We ran DFT-HSE06 on a neutral missing Se atom (next to 1 Cd and 3 Mg) in Mg₂Cd₂Se₃Te (space group Cm) (32-atom cell) and found that its calculated widest gap in the density of states around EF is 2.256 eV and its calculated HOMO-LUMO energy gap ΔEHL is 2.256 eV. When Ge substituting for Al (site 2 of 2) in Ga2Al2BAs5 (space group R3m) (1 in 8) is calculated with DFT-r2SCAN, the calculated widest gap in the density of states around EF is 0.455 eV and the calculated HOMO-LUMO energy gap ΔEHL is 0.000 eV. When Ca₃Mn₆S₂I₁₆ (space group Cm) (middle pair) is calculated with DFT-HSE06, the calculated widest gap in the density of states around EF is 2.516 eV, the cell spin magnetic moment is 28 μB and the maximum local spin moment is 4.543 μB. We ran DD-PBE0 on Sb substituting for P in IrPTe (space group P2₁/c) (1 in 8) and found that its calculated widest gap in the density of states around EF is 0.708 eV and its calculated HOMO-LUMO energy gap ΔEHL is 0.708 eV. We ran r²SCAN0 on a neutral Ca-on-Te antisite defect in ordered Sr₀.₅Ca₀.₅Te₂ (space group P4/nbm) (24-atom cell) and found that its calculated widest gap in the density of states around EF is 1.788 eV and its calculated HOMO-LUMO energy gap ΔEHL is 1.788 eV. We ran DFT-HSE06 on B substituting for Si in high-pressure clinoenstatite (MgSiO₃) (space group C2/c) (1 in 8) and found that its calculated widest gap in the density of states around EF is 4.289 eV, its calculated HOMO-LUMO energy gap ΔEHL is 2.446 eV, its cell spin magnetic moment is 1 μB and its maximum local spin moment is 0.678 μB. Experimentally, undoped MgSiO3 (enstatite, Pbca) has a band gap of 8.8 eV (300 K, normal-incidence specular reflectance). When NaNiO6I (space group P312) is calculated with DFT-r2SCAN, the calculated widest gap in the density of states around EF is 1.746 eV and the calculated HOMO-LUMO energy gap ΔEHL is 1.746 eV. We ran LAK on Sc substituting for Ca (11-fold site) in Ca₃SiO (space group Imma) (16.7% Sc) and found that its calculated widest gap in the density of states around EF is 0.208 eV and its calculated HOMO-LUMO energy gap ΔEHL is 0.000 eV. Experiment gives undoped Ca3SiO (Imma) a band gap of 0.87 eV (powder, diffuse reflectance). When Ge substituting for S (site 2 of 3) in Ag₃PS₄ (space group Pmn2₁) (1 in 16) is calculated with DD-r²SCANH, the calculated widest gap in the density of states around EF is 1.784 eV and the calculated HOMO-LUMO energy gap ΔEHL is 1.784 eV. In experiments on undoped Ag3PS4 (Pmn21), the band gap is 2.43 eV (powder, diffuse reflectance). When In2Si2O7 (space group C2/m) is calculated with TASK, the calculated widest gap in the density of states around EF is 4.892 eV and the calculated HOMO-LUMO energy gap ΔEHL is 4.892 eV. We ran AM05 on Ta substituting for V in NbVO5 (space group Pnma) (1 in 4) and found that its calculated widest gap in the density of states around EF is 1.978 eV and its calculated HOMO-LUMO energy gap ΔEHL is 1.978 eV. When Zr substituting for Th in ThSnI₆ (space group P3̄1c) (1 in 4) is calculated with DFT-HSE06, the calculated widest gap in the density of states around EF is 1.889 eV and the calculated HOMO-LUMO energy gap ΔEHL is 1.889 eV.